Ce3GaBr3 (Pm-3m): theory against experiment

Lattice constant a: calculated: GGA-PBE 6.026 Å | expt.: 6.004 Å (293 K, diffraction)
Volume: calculated: r²SCAN+rVV10 31.54 Å³/atom; GGA-PBE 31.26 Å³/atom; PET-OMat-S (machine-learned potential) 31.74 Å³/atom | expt.: 30.92 Å³/atom (293 K, diffraction)